When rhombohedral hafnium indium carbide [R3̄m, no. 166] is calculated with HSE06 hybrid DFT, the density of states within about 0.2 eV of the Fermi level is 0.206 states/eV per atom and the mean Fermi velocity is 7.707 10⁵ m/s.

We ran PET-MAD-S 1.6 (machine-learned potential) on tetragonal AgNaPo [P4/nmm, no. 129] (remark: without LO-TO splitting) and found that its top optical phonon is 132 cm-1.

We ran HISS on BaMgAg2Si [I-4m2] and found that its lowest optical phonon at the zone centre (negative if imaginary) is 54.83 cm⁻¹.

When rhombohedral CdSiF₆ [R3̄, no. 148] (at the lattice parameters of HgSiF₆) is calculated with HSE06 hybrid DFT, the calculated band gap is 7.4 eV.

When trigonal SnAl₂Rh₂ [P3̄m1, no. 164] (at the lattice parameters of Rh₂In₂Sn) is calculated with HSE06 hybrid DFT, the density of states within about 0.2 eV of the Fermi level is 0.373 states/eV per atom.

When Sr4SSe3 [P4/mmm] is calculated with r2SCAN meta-GGA (remark: without LO-TO splitting), the top optical phonon is 225 cm-1.

When cubic Ta₃HfCN₃ [Pm3̄m, no. 221] is calculated with r2SCAN-L, the volume is 11 Å³/atom.

We ran GGA-PBEsol on Ruddlesden-Popper ZrBa₂O₄ (under an applied pressure of 6 GPa) (remark: without LO-TO splitting) and found that its top optical phonon is 572 cm-1.

When tetragonal NiPd₂RuGe₂ [P4̄m2, no. 115] is calculated with r2SCAN meta-GGA, the lattice constant a is 3.675 Å, the lattice constant c is 6.395 Å, the density is 9.954 g/cm³, the mean distance to the nearest neighbour is 2.427 Å and the mean distance from Ni to its 8 nearest neighbours is 2.509 Å.

We ran Stillinger-Weber (force field) on Zn4S3Te [R3m] (-1.5% uniaxial strain along [0001]) and found that its energy relative to the unstrained cell is 1.579 meV/atom and its uniaxial stress, positive in tension is -1.540 GPa.

When rhombohedral ordered Ge₀.₂₅Si₀.₇₅ [R3̄, no. 148] (+0.5% (0001) biaxial strain) is calculated with GFN1-xTB (tight binding), the density of states within about 0.2 eV of the Fermi level is 0.136 states/eV per atom, the energy relative to the unstrained cell is 0.412 meV/atom and the mean in-plane stress, positive in tension is 0.660 GPa.

We ran HSEsol on chalcopyrite CuGaS2 [I-42d] and found that its volume is 18 Å³/atom. When it is measured, the volume is 18.75 Å³/atom (diffraction).

We ran HSE06 hybrid DFT on rhombohedral SnScO₂ [R3̄m, no. 166] and found that its density of states within about 0.2 eV of the Fermi level is 0.106 states/eV per atom.

We ran GGA-PBEsol on tetragonal Cd₄GeS₅ [I4/mmm, no. 139] (at the lattice parameters of Cd₄SnS₅) and found that its lowest optical phonon at the zone centre (negative if imaginary) is -127.1 cm⁻¹.

When Ti4IrAu [P4/mmm] is calculated with GGA-PBEsol, the shear modulus (Hill average) is 73.22 GPa, the Young's modulus (Hill average) is 191.8 GPa, the elastic constant C11 is 276.4 GPa, the elastic constant C12 is 106.0 GPa, the elastic constant C13 is 143.5 GPa and the elastic constant C33 is 187.1 GPa.

We ran r2SCAN meta-GGA on orthorhombic Ga₂Al₃P₃Se₃ [Pmm2, no. 25] and found that its mean electron mass is 0.40 m_e.

When trigonal RuPbTeO₆ [P312, no. 149] is calculated with GGA-PBEsol, the volume is 14 Å³/atom.

We ran DFT-LDA on tetragonal BeCN₂ [I4̄2d, no. 122] (under an applied pressure of 12 GPa) and found that its calculated band gap is 4.1 eV.

When Hf3Zr [Pm-3m] is calculated with HSE06 hybrid DFT, the volume is 23 Å³/atom.

When rhombohedral zirconium disulphide [R3̄m, no. 166] (-1.5% (0001) biaxial strain) is calculated with evGW0@r2SCAN, the calculated band gap is 1.8 eV. As measured, unstrained ZrS2 (1T octahedral layered, P-3m1) has a band gap of 1.68 eV.

When BiN2F5 [Immm] (+3.6% shear strain between [010] and [100]) is calculated with rVV10 (remark: doubtful: the differences between the cells may be largely numerical noise or rounding; without LO-TO splitting), the top optical phonon is 2320 cm-1.

When tetragonal Ag₃Zr₂ [P4/nmm, no. 129] is calculated with r2SCAN meta-GGA, the energy of formation is -0.1 eV/atom.

When Ta2CoAl3 [R-3m] (at 10 GPa) is calculated with r2SCAN meta-GGA, the resistivity times mean free path, ρλ (along c) is 12.07 10⁻¹⁶ Ω m².

When rhombohedral GaIn₄As₂Sb₃ [R3m, no. 160] is calculated with TM (remark: doubtful: it includes the strain energy of another functional's geometry), the energy of formation is -0.1 eV/atom.

We ran PET-OMat-S (machine-learned potential) on rhombohedral Ga₃C [R3̄m, no. 166] and found that its lowest optical phonon at the zone centre (negative if imaginary) is 40.83 cm⁻¹.

We ran PET-OMat-S (machine-learned potential) on WMoPtNi [Pmmm] and found that its energy of formation is -0.1 eV/atom.

When trigonal FeRuBaSe₆ [P312, no. 149] is calculated with r2SCAN meta-GGA (remark: doubtful: it relaxed to a cell whose proportions differ from the given one's by over 8%), the net moment is 0.3 μB/atom.

When trigonal HgSnS₂ [P3m1, no. 156] is calculated with B3LYP, the calculated band gap is 1.2 eV.

When BeCdO2 [I-42d] (at 12 GPa) is calculated with G0W0+BSE, the refractive index at 589 nm with excitons is 2.090.

When rhombohedral PbVO₂ [R3̄m, no. 166] is calculated with HSE06 hybrid DFT, the calculated band gap is 0.0 eV.

We ran vdW-DF2 on rhombohedral potassium metaniobate and found that its volume is 14 Å³/atom. Experiment gives KNbO3 (P4mm) a volume of 12.98 Å³/atom (diffraction).

We ran SG4 on hexagonal PdBaO₃ [P6₃22, no. 182] and found that its bulk modulus is 90 GPa.